Computed values

GaInHf4O2 (P-6m2) / GGA-PBEsol / bulk modulus 156 GPa
SrCaCu2Ga2 (P-3m1) / r²SCAN / frequency of the lowest Γ-point optical mode (negative values denote imaginary frequencies) 79.45 cm⁻¹
W3Nb (Pm-3n) / GGA-PBEsol (remark: doubtful) / density of states N(E) averaged over approximately EF ± 0.2 eV 0.669 states/eV per atom
TlMgScCl6 (P312) / HSE (remark: without LO-TO splitting) / ω_max(Γ) 333 cm⁻¹
Ag2CdGeSeTe3 (Cm), +2% uniaxial strain along [100], other dimensions held / GGA-PBEsol / frequency of the lowest Γ-point optical mode (negative values denote imaginary frequencies) 29.22 cm⁻¹
LiCs2SbBr6 (Fm-3m) / GW (G₀W₀@r²SCAN) / theoretical VBM–CBM gap 4.0 eV
CuPd7 (Fm-3m) / PET-OMat-S (machine-learned potential) / Hill shear modulus 38.59 GPa / polycrystalline Young's modulus (Hill) 106.6 GPa / c11 174.1 GPa / c12 137.4 GPa / c44 63.21 GPa / polycrystalline Poisson's ratio ν (Hill average) 0.381
GeO2 (I41/amd) / MS-PBEl / heat of formation -1.5 eV per atom; vs observed: GeO2 (hexagonal, P3121): formation enthalpy = -132.2 kcal/mol (298 K)
SnBaN2 (I-42d) / mBEEF / volume 19 A^3/atom
AlB2-type CaSi2 / M06-SX / theoretical VBM–CBM gap 0.0 eV; vs observed: CaSi2 (6-layer polytype, R-3m): band gap = 0 eV (metallic, no gap)
SrMgPd2Zn (I-4m2) / GGA-PBEsol / heat of formation -0.5 eV per atom
TiAl2 (Cmmm) / HSE03 / frequency of the lowest Γ-point optical mode (negative values denote imaginary frequencies) 223.0 cm⁻¹
Al4AsSbBi2 (P2/m), P = 2 GPa / HSE / volume 23 A^3/atom
AlGaBAs3 (Imm2) / GGA-PBEsol (remark: doubtful) / static dielectric constant ε0 14
CuAu5 (P-62m), in the Au5Ag lattice / HSE / theoretical VBM–CBM gap 0.0 eV
BaHfV2O8 (P-3m1), +2% biaxial strain in the (10-10) plane / r²SCAN / theoretical lowest direct bandgap 3.511 eV
Pt2SrBaO6 (Amm2) / GGA-PBEsol / harmonic mean of the directional hole effective masses 1.658 m_e / Hill shear modulus 66.57 GPa / polycrystalline Young's modulus (Hill) 174.9 GPa / polycrystalline Poisson's ratio ν (Hill average) 0.314 / aggregate compressional wave velocity VP 5.167 km s⁻¹
ordered Hf0.5Ti0.5N (I41/amd) / PBEsol+DMFT / largest long-lived d-shell local moment in the paramagnetic state 0.130 μB / largest instantaneous d-shell magnetic moment 1.460 μB / mass enhancement m*/m 1.190
Sr3CaAu4P4 (C2/m) / PET-OMat-S (machine-learned potential) / Hill shear modulus 33.54 GPa / polycrystalline Young's modulus (Hill) 85.88 GPa / largest normal-mode wavenumber at the simulation cell's Brillouin-zone center 295.4 cm⁻¹ / alloy formation enthalpy from the P63/mmc parent compounds SrAuP and CaAuP 4.918 meV/atom / polycrystalline Poisson's ratio ν (Hill average) 0.280 / aggregate compressional wave velocity VP 3.880 km s⁻¹
Al3GaP3As (Pmm2) / GGA-PBEsol / frequency of the lowest Γ-point optical mode (negative values denote imaginary frequencies) 82.55 cm⁻¹ / mean κ_lat (T = 300 K) 37.95 W m⁻¹ K⁻¹ / κl,avg (300 K, no isotope scattering) 38.47 W m⁻¹ K⁻¹
WMo2STe3Se2 (Cm), +3% biaxial strain in the (001) plane, other dimensions held / RS-DDH / theoretical VBM–CBM gap 0.9 eV
Bi2Sr3Se6 (R-3m), -1.5% axial strain in the [1-100] direction / LDA / theoretical lowest direct bandgap 0.618 eV
rhombohedral TiBaO3 (R3m) / r²SCAN (remark: without LO-TO splitting) / ω_max(Γ) 525 cm⁻¹; vs observed: highest zone-centre phonon = 522 cm⁻¹ (single crystal, Raman scattering)
Ti4Si3GeTe4 (I-42m) / LDA (remark: doubtful: the average over energy may be far from the value at the Fermi level itself, and can even change the other way) / density of states N(E) averaged over approximately EF ± 0.4 eV 0.335 states/eV per atom
ScSi2 (P21/m) / HISS / volume 17 A^3/atom; vs observed: ScSi2 (P6/mmm): volume = 14.97 Å³/atom (diffraction)
CoPt3 (R-3m) / r²SCAN / net magnetic moment μ 0.8 μB per atom; vs observed: Co0.25Pt0.75 (Pm-3m): saturation moment per atom = 0.7 μB
In5N2P2As (R3m), +2.4% (0001) biaxial strain, out-of-plane dimension fixed / GGA-PBEsol (remark: without LO-TO splitting) / ω_max(Γ) 494 cm⁻¹
LaLuY2O6 (Pm), +0.5% uniaxial strain along [100] / r²SCAN / a-axis length 5.898 Å / lattice constant b 3.666 Å / lattice parameter c 6.514 Å / volumetric mass density 6.929 g/cm³ / mean nearest-neighbour distance 2.260 Å / shortest bond length from Y to its first coordination sphere 2.173 Å
Co8LuYb3 (P-4m2) / MACE-MPA-0 (machine-learned potential) / Hill shear modulus 27.88 GPa / polycrystalline Young's modulus (Hill) 76.57 GPa / largest normal-mode wavenumber at the simulation cell's Brillouin-zone center 240.0 cm⁻¹ / alloy formation enthalpy from the Fd-3m parent compounds YbCo2 and LuCo2 -27.34 meV/atom / polycrystalline Poisson's ratio ν (Hill average) 0.373 / aggregate compressional wave velocity VP 3.574 km s⁻¹
AlGa2ScN4 (I-4) / DD-RSH-CAM / theoretical VBM–CBM gap 4.7 eV
CdBeGeS3O (P1) / r²SCAN / largest Be–ligand distance in the first coordination shell 1.574 Å
Sr2IrH5 (I4mm), +3.6% uniaxial strain along [001] / GGA-PBEsol / frequency of the lowest Γ-point optical mode (negative values denote imaginary frequencies) 109.9 cm⁻¹